According to PBE, the (100) facet of BCT-zinc oxide (slab thickness = 11.0 Å) has a calculated energy gap of 1.02 eV. Measurements on bulk ZnO (wurtzite, P63mc) find a band gap of 3.38 eV.
At the SevenNet-0 (machine-learned potential) level, substitutional O on the N site (next to 4 Ge) in rhombohedral ordered Sn0.5Ge2.5N4 in R-3m, no. 166 (site fraction 1/16) shows a substitutional energy of -2.05 eV.
According to HSE03, the (10-10) facet of 4H-silicon carbide in P6_3mc, no. 186 (10.7-Å-thick slab passivated with hydrogen) has a calculated energy gap of 3.33 eV. Experimentally, bulk SiC (4H, P63mc) has a band gap of 3.26 eV (below 5 K).
According to PBEsol, the (001) facet of monoclinic Ga4 Ni3 in C2/m, no. 12 (slab thickness = 13.7 Å) has a density of electronic states g(E) within roughly 0.2 eV on either side of the Fermi level of 0.494 states/eV per atom.
At the PBEsol level, a (111)-oriented film of NiSi2 (nickel disilicide) (about 9 Å thick, with vanadium in place of the outermost silicon) shows a ⟨d_NN⟩ of 2.305 angstrom, a geometric thickness (center to center of the outermost atoms) of 7.720 angstrom and a nearest-neighbour separation between a substitutional atom and the host film of 2.347 angstrom.
At the PW91 level, the (110) facet of zincblende cadmium telluride (slab thickness = 11.7 Å) shows an ionisation energy of 5.28 eV. As measured, it has an ionisation energy of 5.8 eV ((110) face).
At the HSE06@PBE level, hexagonal Ba1 Bi1 Li1 in P-62m, no. 189 shows a calculated direct band gap of 1.039 eV.
According to PBE, a neutral vacant H site in tetragonal cesium bifluoride (32-atom simulation cell) has a total spin magnetic moment of the cell of 1 μB and a highest spin magnetic moment among all atomic sites of 0.374 μB.